Computed values

When CdSe (P63mc) is measured, the volume is 28.05 Å³/atom (diffraction). At the PBE level, wurtzite CdSe (space group P63mc) shows a mean atomic volume of 29.6 Å^3/atom.